Computed values

Calculations on SnLi (Pmma, no. 51) with r2SCAN+rVV10 yield a mean atomic volume of 20.2 Å^3/atom. Experiment gives SnLi (P2/m) a volume of 20.53 Å³/atom (diffraction).
Calculations on BeNbSi (P63/mmc, no. 194) with PBEsol, quasi-harmonic to first order yield an average linear thermal expansion coefficient at 300 K (PBEsol) of 7.8 10⁻⁶/K, an average linear thermal expansion coefficient from 300 to 1000 K calculated with PBEsol of 9.2 10⁻⁶/K and an average Grüneisen parameter at 300 K (PBEsol) of 1.62.